DFT results

1. ordered Sc₀.₇₅Al₀.₂₅N (R3̄m): PBE0 calculated E_gap 1.92 eV
2. YInSnMoS₈ (I4̄m2), at 1.5 GPa: vdW-DF2 calculated E_gap 0.00 eV
3. Hf₂WVO₈ (Cmmm): r²SCAN+rVV10 calculated E_gap 0.00 eV
4. 2H-AgCoO2 (P63/mmc): HSE03 calculated E_gap 2.49 eV
5. SbBP₂ (P4̄m2): HSE06 calculated E_gap 0.00 eV
6. PdPb₂ (I4/mcm), +1% biaxial strain in the (001) plane, other dimensions held: optB86b-vdW calculated E_gap 0.00 eV; vs lab value: unstrained PdPb2 (I4/mcm): band gap = 0 eV (a metal, no gap)
7. hexagonal cadmium sulfide: PBEsol calculated E_gap 1.09 eV; vs lab value: band gap = 2.4 eV (295 K)
8. titanium dioxide (P4₁2₁2), at 4.5 GPa: PBE calculated E_gap 3.46 eV; vs lab value: TiO2 (anatase, I41/amd) at ambient pressure: band gap = 3.2 eV (bulk)
9. InGaSe2 (R3m): GW (G0W0 from PBE) calculated E_gap 1.11 eV
10. ScInGa2O6 (Cm): WC calculated E_gap 1.80 eV
11. ZnMnO₃ (I4/mcm): PBEsol calculated E_gap 0.22 eV
12. HfTiWN₃ (P3m1): WC calculated E_gap 0.00 eV
13. Pb2HfTiO6 (P4mm): HSE06 (remark: doubtful: the k-points may have missed a band edge, or a crossing of bands) calculated E_gap 3.75 eV
14. zirconium silicate (F4̄3m): B3LYP calculated E_gap 6.64 eV; vs lab value: ZrSiO4 (body-centred tetragonal, I41/amd): band gap = 6.5 eV (approximate experimental value)
15. TaMoS₄ (P6̄m2), +2% biaxial strain in the (0001) plane: PBE+D3(BJ) calculated E_gap 0.00 eV
16. InAlPAs (Pmm2): GW (G0W0 from PBE) calculated E_gap 1.64 eV
17. α-lithium aluminate, at 3 GPa: GW (G0W0 from PBE) calculated E_gap 9.19 eV
18. Hf₂NbMoN₄ (P3m1), +1.6% biaxial strain in the (0001) plane, other dimensions held: PBE calculated E_gap 0.00 eV
19. PbSnAs₂ (R3m): HSE06 calculated E_gap 0.80 eV
20. elpasolite cesium sodium lanthanum chloride (Fm3̄m): HSE06@PBE calculated E_gap 6.70 eV
21. YLuGa₂O₆ (I4̄2m): HSE06@PBE calculated E_gap 5.42 eV
22. TaMo₃ (Pm3̄n): revPBE calculated E_gap 0.00 eV
23. scandium tantalate (P4̄m2), at 9 GPa: HSEsol calculated E_gap 3.99 eV
24. In₆Ga₆TeS₂Se₉ (P31m), +3.6% biaxial strain in the (0001) plane: HSE06@PBE (remark: doubtful: the gap is so narrow that the bands may be crossed or inverted) calculated E_gap 0.09 eV
25. CrTaTe4 (P2/m), spins alternating (100) planes: HSE06 calculated E_gap 0.00 eV
26. Al₃As₂Sb (P3m1), +1% biaxial strain in the (10-10) plane: GW (G0W0 from PBE) calculated E_gap 1.20 eV
27. rutile tin dioxide (P4₂/mnm), -1.5% uniaxial strain along [001]: HSE06@PBE calculated E_gap 2.46 eV; vs lab value: unstrained SnO2 (P42/mnm): band gap = 3.6 eV (bulk)
28. beta-silicon nitride (P6₃/m), started as P63: PBE calculated E_gap 4.25 eV; vs lab value: Si3N4 (amorphous): band gap = 5.0 eV (stoichiometric)
29. ordered GaSb₀.₇₅P₀.₂₅ (P4̄3m), on the lattice of Ga4As3P: PBE+D3(BJ) calculated E_gap 0.21 eV
30. BaPbRu₂O₆ (I4̄2m): HSE06 calculated E_gap 0.00 eV
31. Ba₂SrTi₃O₉ (P4mm), +2.4% biaxial strain in the (001) plane: AM05 calculated E_gap 1.68 eV
32. K₅AgS₃ (P6̄2m), +1.5% biaxial strain in the (0001) plane: HSE06@PBE calculated E_gap 2.07 eV